{"compound": "Mg15RuS16", "space_group": "Im-3m, #229", "method": "DFT-HSE06", "calculated band gap with spin-orbit coupling [eV]": 2.82}
{"compound": "Ca3HgO2(O2)2", "space_group": "C2", "method": "the study of doping limits (r2SCAN, against HSE06's band edges)", "p-type doping limit above the valence-band top [eV]": -0.46, "n-type doping limit below the conduction-band bottom [eV]": 0.82}
{"compound": "PbHfO3", "space_group": "R-3c", "method": "r2SCAN+U", "calculated band gap [eV]": 3.2, "experimental value": "PbHfO3 (perovskite, Pbam): band gap = 3.4 eV (optical measurement)"}
{"compound": "Cu2ReBr6", "space_group": "Pnn2, #34", "method": "r2SCAN+rVV10", "bulk modulus [GPa]": 25}
{"compound": "MoTe5O18", "space_group": "P-3, #147", "method": "DFT-HSE06", "calculated band gap [eV]": 3.2}
{"compound": "InSb3(PO4)6", "space_group": "Pc, #7", "method": "DFT-HSE06", "calculated band gap [eV]": 4.9}
{"compound": "dinickel boride (Ni2B)", "space_group": "Pa-3, #205", "method": "DFT-r2SCAN", "volume [Å³ per atom]": 9, "experimental value": "Ni2B (I4/mcm): volume = 8.82 Å³/atom (diffraction)"}
{"compound": "CsRhTe2", "space_group": "R-3m, #166", "method": "r2SCAN+rVV10", "bulk modulus [GPa]": 48}
{"compound": "Ta5FeRu6", "space_group": "Immm, #71", "method": "DFT-r2SCAN", "shear modulus [GPa]": 98, "Young's modulus [GPa]": 261}
{"compound": "Cs2PtGeO4", "space_group": "P42/n, #86", "method": "HSEsol", "net magnetic moment [μB per atom]": 0.0}
{"compound": "Ni3Pd2Ga10", "space_group": "R-3m, #166", "method": "DFT-r2SCAN", "volume [Å³ per atom]": 16}
{"compound": "CsGaAl2As2Te2", "space_group": "I-4m2", "system": "(001) surface", "method": "band alignment in G0W0 (on r2SCAN's bands)", "ionisation energy by G0W0 [eV]": 2.06, "electron affinity by G0W0 [eV]": -0.21}
{"compound": "LiPtIn2", "space_group": "Fm-3m, #225", "system": "(111)-oriented surface", "method": "r2SCAN+rVV10", "surface energy [J/m²]": 1.0}
{"compound": "Cu2GaS3", "space_group": "Fdd2", "method": "DFT-r2SCAN", "density [g/cm³]": 4.46, "energy above competing phases [meV/atom]": -5, "cohesive energy [eV/atom]": 3.83, "states at Fermi level [per eV per atom]": 0.45}
{"compound": "CaIr2GaAl", "space_group": "P4/nmm, #129", "system": "(001)-oriented surface", "method": "r2SCAN+rVV10", "work function [eV]": 3.0}
{"compound": "BaSr2Mg6N6", "space_group": "P-31m, #162", "method": "DFT-HSE06", "calculated least direct gap [eV]": 2.79, "calculated band gap with spin-orbit coupling [eV]": 2.63}
{"compound": "calcite-type GaBO3", "space_group": "R-3c", "method": "a fit to the RPA's screening (on r2SCAN's bands)", "inverse range of the screening [Å⁻¹]": 1.54}
{"compound": "sodium tetrasilicate (Na2Si4O9)", "space_group": "Ccc2, #37", "method": "r2SCAN+rVV10", "density [g/cm³]": 2.40, "energy above competing phases [meV/atom]": 20, "cohesive energy [eV/atom]": 5.98, "experimental value": "Na2Si4O9 (ertixiite, cubic): density = 2.34 g/cm³ (calculated from X-ray cell)"}
{"compound": "MgAl6SiAs8", "space_group": "P-42m, #111", "system": "(111)-oriented surface", "method": "DFT-r2SCAN", "remark": "may be polar", "surface energy [J/m²]": 0.9}
{"compound": "Mn9Cu2Al5", "space_group": "P4mm, #99", "method": "DFT-r2SCAN", "formation energy [eV per atom]": -0.2}
{"compound": "ThSb3N", "space_group": "P21/m, #11", "method": "r2SCAN+rVV10", "shear modulus [GPa]": 31, "Young's modulus [GPa]": 81}
{"compound": "LaRu2Si2", "space_group": "I4/mmm", "system": "(001) surface", "method": "r2SCAN+rVV10", "work function [eV]": 2.1}
{"compound": "CdIn2Te4", "space_group": "I-42m", "system": "(102) surface", "method": "the study of adsorption in HSE06 (starting from r2SCAN+rVV10's structures)", "adsorption energy of O by HSE06 [eV]": 1.98, "adsorption energy of S by HSE06 [eV]": 0.10, "adsorption energy of O less that of S by HSE06 [eV]": 1.88}
{"compound": "Cs4NaSnWO3F9", "space_group": "R3m", "method": "DFT-r2SCAN", "density [g/cm³]": 5.10, "energy above competing phases [meV/atom]": 5, "cohesive energy [eV/atom]": 4.52}
{"compound": "KNbO2", "space_group": "P-6m2, #187", "method": "r2SCAN+rVV10", "net magnetic moment [μB per atom]": 0.0}
{"compound": "monoclinic InSe", "space_group": "C2/m", "method": "r2SCAN+rVV10", "exfoliation energy [meV/Å²]": 22.5, "exfoliation energy without the dispersion term [meV/Å²]": 7.5}
{"compound": "Mg24Pt16Zn9", "space_group": "R3m", "method": "DFT-PBEsol", "density [g/cm³]": 8.60, "energy above competing phases [meV/atom]": 37, "states at Fermi level [per eV per atom]": 0.38}
{"compound": "dolomite-type MgSn(BO3)2", "method": "DFT-HSE06", "calculated least direct gap [eV]": 5.93, "calculated band gap with spin-orbit coupling [eV]": 5.84}
{"compound": "Si4SeS7", "space_group": "C2, #5", "method": "DFT-r2SCAN", "net magnetic moment [μB per atom]": 0.0}
{"compound": "Hf4CdB6Bi", "space_group": "P3m1, #156", "method": "DFT-PBEsol", "bulk modulus [GPa]": 126}
{"compound": "Pd2SeBr2", "space_group": "I-4m2, #119", "method": "DFT-r2SCAN", "volume [Å³ per atom]": 25}
{"compound": "LiMg3InTe5", "space_group": "P1, #1", "method": "the study of doping limits (r2SCAN+rVV10, against HSE06's band edges)", "p-type doping limit above the valence-band top [eV]": 0.96, "n-type doping limit below the conduction-band bottom [eV]": 0.88, "lower doping limit [eV]": 0.88}